Compound  Space group  System  Method  Remark  Average volume per atom [A^3/atom]  measured
Mg2AlNbO6  R3, no. 146  -  r2SCAN+rVV10  -  10.0  -
chalcopyrite silver aluminum selenide  -  -  PET-OMAD-S (machine-learned potential)  -  24.1  volume 23.83 Å³/atom (diffraction)
Hf2TaSn  Ama2  -  PET-OMat-S (machine-learned potential)  -  20.7  -
GaAl4P5  Imm2, no. 44  -  r²SCAN  -  20.5  -
W2CrSe4Te2  P3m1, no. 156  uniaxial strain ε = -1.2% along [0001]  rVV10  not the ground state; doubtful  22.8  -
ScInAlN3  P3m1, no. 156  -  PET-OMAD-S (machine-learned potential)  -  10.7  -
Al6N3PAs2  P31m, no. 157  -  GGA-PBEsol  -  15.6  -
HfZrAu2Al2  Amm2, no. 38  -  GGA-PBEsol  doubtful: it relaxed to a cell whose proportions differ from the given one's by over 8%  18.1  -